First-principles data

At the G0W0 with the Bethe-Salpeter equation (from r2SCAN) level, KScS2 in R-3m, rhombohedral shows a lowest direct exciton energy (G0W0+BSE) of 3.88 eV and a calculated exciton binding energy included in the optical gap of 0.54 eV. According to r2SCAN+rVV10, ThMnPN in P4/nmm, tetragonal has an incompressibility of 89 GPa. At the r2SCAN meta-GGA level, LuScPt2In in P4/mbm shows an atomic volume of 19.9 A^3/atom. At the HSE06 hybrid DFT level, Na3HfF7 in Fmm2, orthorhombic shows a ΔE_f of -3.40 eV per atom. According to a learned potential, which relaxed it where DFT didn't, Ag7Fe2O2Cl9 in I4/mmm has a MLFF-relaxed volume of 20.44 A^3/atom, an energy of formation from structural optimisation using only a machine-learning force field of -0.843 eV per atom and an energy above the hull after geometry optimization with a machine-learning force field alone of 36 meV per atom. According to r2SCAN meta-GGA, Hf5CoIn3 in P63/mcm, hexagonal has a ΔE_f of -0.23 eV per atom. According to DFT (PBE), MoIrSi in Pnma, orthorhombic has a net magnetization of 0.00 μB per atom. According to r2SCAN meta-GGA, NaUN2 in P63/mmc, hexagonal has a site magnetic moment (max.) of 0.93 μ_B, a magnetisation μ_0M of 0.00 T and an energy by which FM order is favored over the best competing order of -11 meV per magnetic atom. At the r2SCAN meta-GGA level, alpha-NbPt3 shows a mass per unit volume of 18.00 g/cm³, a decomposition energy (negative if stable) of -87 meV per atom, a crystal binding energy relative to isolated atoms of 6.59 eV per atom and a density of states at the Fermi level of 0.56 per eV per atom. At the HSE06 hybrid DFT level, YBiTe3 in P3m1 shows a calculated E_g^dir of 1.38 eV. According to r2SCAN meta-GGA, LuPtC2 in Amm2 has an incompressibility of 170 GPa. At the r2SCAN meta-GGA level, BaIr2O6 in P-31m, trigonal shows a calculated band gap of 0.00 eV. At the r2SCAN+rVV10 level, BiBr in C2/m, monoclinic shows an atomic volume of 34.7 A^3/atom. According to HSE06 hybrid DFT, PbReO4Cl in Pmn21, orthorhombic has a calculated E_g^dir of 4.70 eV. At the DFT (PBE) level, LaCuZn2 in Cmcm, orthorhombic shows a net magnetization of 0.00 μB per atom. According to r2SCAN meta-GGA, BaLa3Cu4O12 in Im-3, cubic has a ΔE_f of -2.08 eV per atom. According to r2SCAN meta-GGA, Lu4Y2MgNi2 in Immm, orthorhombic has a net magnetization of 0.00 μB per atom. At the r2SCAN+U level, MnF4 in P-1, triclinic (remark: the magnetic order is undecided) shows a site magnetic moment (max.) of 2.35 μ_B, a magnetisation μ_0M of 0.00 T and an energy by which FM order is favored over the best competing order of -6 meV per magnetic atom. According to r2SCAN meta-GGA, LiBa2PuO6 in Fm-3m, cubic has a ΔE_f of -2.83 eV per atom. At the r2SCAN+U level, double perovskite La2FeCrO6 in R-3, rhombohedral shows a site magnetic moment (max.) of 3.97 μ_B, a magnetisation μ_0M of 0.19 T and an energy by which FM order is favored over the best competing order of -22 meV per magnetic atom. According to r2SCAN+U, CsMnCrI6 in C2 has a net magnetization of 0.89 μB per atom. Experimentally, Sb2Se3 (Pnma) has a volume of 26.92 Å³/atom (diffraction). According to DFT (PBE), orthorhombic Sb2Se3 has an atomic volume of 29.9 A^3/atom. According to r2SCAN+U, K2MnIrO6 in Fm-3m, cubic has a mass per unit volume of 6.03 g/cm³ and a density of states at the Fermi level of 0.355 per eV per atom. According to a learned potential, on a structure that the potential relaxed and DFT didn't, La6MgZr6F44 in F-43m, cubic has a volume of the MLFF-optimized structure without DFT optimization of 19.51 A^3/atom, a formation energy from a machine-learning potential on its own relaxed structure without DFT relaxation of -4.111 eV per atom and a ΔE_MLIP vs. competing phases (MLIP-relaxed, not DFT-relaxed) of 83 meV per atom. According to r2SCAN+rVV10, NiFeO2(OH) in R3m has a site magnetic moment (max.) of 3.70 μ_B, a magnetisation μ_0M of 0.00 T and an energy by which FM order is favored over the best competing order of -127 meV per magnetic atom. At the r2SCAN meta-GGA level, RbTiCuAs2 in I-4m2 shows a net magnetization of 0.00 μB per atom. According to r2SCAN+U, CdVO3 in Pnma, orthorhombic has a calculated E_g^dir of 1.50 eV. At the HSE06 hybrid DFT level, Sr2MgSi2O7 in P21/c, monoclinic shows a calculated E_g^dir of 6.28 eV, a mass per unit volume of 3.71 g/cm³ and a decomposition energy (negative if stable) of 24 meV per atom. At the r2SCAN meta-GGA level, Hg3SnF6 in R-3 shows a ΔE_f of -1.91 eV per atom. According to r2SCAN meta-GGA, MnRuAl in Cmmm, orthorhombic has a spin polarization of the current (negative for minority spin) of 38 %. At the HSE06 hybrid DFT level, K2PdP2 in Cmcm, orthorhombic shows a ΔE_f of -0.62 eV per atom. According to r2SCAN+U, NiPa2O6 in P42/mnm has an atomic volume of 14.0 A^3/atom.